Calculated properties

At the DFT-PBEsol level, KO3Br in R3m shows a volume of 17 Å³ per atom. As measured, it has a volume of 16.95 Å³/atom (diffraction).
According to DFT-PBEsol, NiAs-type SnCu (at 4 GPa) (remark: without LO-TO splitting) has a highest zone-center phonon frequency of 259 cm⁻¹.
At the DFT-r2SCAN level, PdTe2 in P-3m1 (at 3 GPa) shows a density of states within about 0.2 eV of the Fermi level of 0.465 states/eV per atom, a mean Fermi velocity of 6.996 10⁵ m/s, a Drude plasma energy (mean over directions) of 5.926 eV, a Drude plasma energy (in the basal plane) of 6.095 eV, a Drude plasma energy (along c) of 5.572 eV and a resistivity times mean free path, ρλ (mean over directions) of 12.50 10⁻¹⁶ Ω m². Experiment gives PdTe2 (P-3m1) at ambient pressure a plasma energy of 4.5 eV (in the basal plane, 10 K, infrared reflectivity). Experiment gives PdTe2 (P-3m1) a plasma energy of 4.5 eV (roughly, in the basal plane, at a low temperature, from the optical conductivity's spectral weight, on a single crystal).
At the optB88-vdW level, CdIn in Fd-3m shows a computed band gap of 0.0 eV.
At the r2SCAN+rVV10 level, carbon in R-3m shows a volume of 9 Å³ per atom. In the lab, C (Fd-3m) shows a volume of 5.67 Å³/atom (303 K, diffraction).
According to DFT-r2SCAN, AuCu3-type LaPd3 (-1.2% biaxial strain in the (001) plane) has a lowest optical phonon at the zone centre (negative if imaginary) of 91.99 cm⁻¹.
At the DFT-PBEsol level, rock-salt MgS in Fm-3m (+2% biaxial strain in the (001) plane, other dimensions held) shows a hole mass (harmonic mean over directions) of 0.481 m_e, an energy relative to the unstrained cell of 7.831 meV/atom and a mean in-plane stress, positive in tension of 3.434 GPa.
According to DFT-PBEsol, Heusler LuNi2Sn in Fm-3m has an elastic constant C44 of 53.97 GPa, a Poisson's ratio (Hill average) of 0.341, a longitudinal speed of sound in a polycrystal of 4.267 km/s, a transverse speed of sound in a polycrystal of 2.094 km/s and an elastic Debye temperature of 279.6 K.